| Crystal | Space group | System | Method | Remark | top zone-centre optical mode [cm-1] | lab value |
|---|---|---|---|---|---|---|
| monoclinic Ti$_2$PtNiSi$_4$ | No. 6 | - | PET-OMat-S (machine-learned potential) | without LO-TO splitting | 384 | - |
| rock salt lithium chloride | No. 225 | +2% biaxial strain in the (111) plane | DFT (LDA) | without LO-TO splitting | 210 | LiCl (Fm-3m): highest zone-centre phonon = 201 cm⁻¹ (film, far-infrared transmission) |
| tetragonal LaSc$_2$S$_4$I | No. 123 | -3% uniaxial strain along [100], other dimensions held | DFT (PBEsol) | without LO-TO splitting | 353 | - |
| trigonal HfSi$_7$C$_8$ | No. 156 | - | GFN1-xTB (tight binding) | without LO-TO splitting | 857 | - |
| cubic CoTi | No. 221 | on the lattice of CoFe | EAM (force field) | without LO-TO splitting | 389 | - |
| rhombohedral CdHgS$_2$ | No. 160 | - | WC | without LO-TO splitting | 311 | - |
| hexagonal Pd$_2$Cd | No. 194 | - | PET-MAD-S 1.6 (machine-learned potential) | without LO-TO splitting | 308 | - |
| tetragonal K$_3$Ta$_2$NbS$_9$ | No. 123 | - | MACE-MPA-0 (machine-learned potential) | without LO-TO splitting | 337 | - |
| SrMg2 | P63/mmc | - | MACE-MPA-0 (machine-learned potential) | without LO-TO splitting | 219 | - |
| WS2 | P63/mmc | +3% uniaxial strain along [1-100] | PBE+D3(BJ) | without LO-TO splitting | 433 | WS2 (P63/mmc): highest zone-centre phonon = 438 cm⁻¹ (at 300 K, by infrared reflectance, on a pressed pellet) |
| trigonal RuCuAl | No. 156 | at 9 GPa | MACE-MPA-0 (machine-learned potential) | without LO-TO splitting | 328 | - |
| trigonal TaVN$_2$ | No. 156 | - | DFT (PBE) | without LO-TO splitting | 620 | - |